DD-RSH-CAM run on Ba2SrNb2O8 in R-3m finished: computed bandgap energy = 7.5 eV
PET-MAD-S 1.6 (machine-learned potential) run on In2AlGaS4 in I-42m, No. 121 finished: average volume per atom = 23 Å3/atom
DFT-r2SCAN run on OsBiSb in Pmn21, No. 31 (remark: doubtful) finished: electron effective mass m* = 0.71 mₑ
DFT-r2SCAN run on BaPt4Cd in F-43m, No. 216, biaxially strained by +2% in the (001) plane, cell otherwise fixed finished: electronic density of states near the Fermi level (within about 0.2 eV) = 0.722 states/eV per atom, strain energy = 13.60 meV atom⁻¹, mean in-plane normal stress in the tension-positive convention = 5.305 GPa
DFT-PBEsol run on ZrGaSe in P4/nmm, No. 129 finished: lowest zone-centre optic mode frequency (negative when imaginary) = 94.49 cm^-1
DFT-PBEsol run on NaMgAsO4 in I-4, No. 82, pressurized to 20 GPa finished: lowest zone-centre optic mode frequency (negative when imaginary) = 204.5 cm^-1, direction-averaged optical dielectric constant = 2.926, polarization-averaged long-wavelength refractive index = 1.711, double refraction (ne − no) = -0.070
CAM-B3LYP run on Sc3In3Al2N8 in P2/m, No. 10, -1% [010] uniaxial strain finished: computed bandgap energy = 6.1 eV
rev-vdW-DF2 run on Na3H2At in I4/mmm, No. 139 finished: hole effective mass (harmonic mean over directions) = 1.210 mₑ
PET-OMAD-S (machine-learned potential) run on gamma-TiAl, [001], [110] shear strain component = +3.6% (remark: without LO-TO splitting) finished: ω_max(Γ) = 318 cm^-1
DFT-r2SCAN run on TaNbMn in Ima2, No. 46 finished: mean separation ⟨d⟩ between tantalum and its 15 closest neighbors = 3.018 Å
DFT-HSE06 run on rutile HfO2 finished: computed bandgap energy = 5.6 eV; vs measured: HfO2 (phase not stated): band gap = 5.8 eV (approximate value)
HSE06+D3(BJ) run on WMoS4 in P-6m2 finished: computed bandgap energy = 1.4 eV; vs measured: WMoS4 (alloy, P63/mmc): band gap = 1.4 eV (photoluminescence at ambient conditions)
DD-RSH-CAM run on ordered In0.5Al0.5Sb in P-4m2, No. 115, (001)-plane biaxial strain: -0.8% finished: computed bandgap energy = 1.1 eV
DFT-HSE06 run on NbVW in Imma, No. 74 finished: E_f = -0.1 eV per atom
DFT-PBEsol run on HfSb2 in P4/nmm, No. 129, [110], [001] shear strain component = +2.25% finished: electronic density of states near the Fermi level (within about 0.2 eV) = 0.367 states/eV per atom, strain energy = 1.075 meV atom⁻¹, stress in shear = 0.631 GPa
DFT-PBEsol run on Y2ZrP3 in I4/mmm, +1% biaxial strain in the (001) plane finished: lowest zone-centre optic mode frequency (negative when imaginary) = 103.4 cm^-1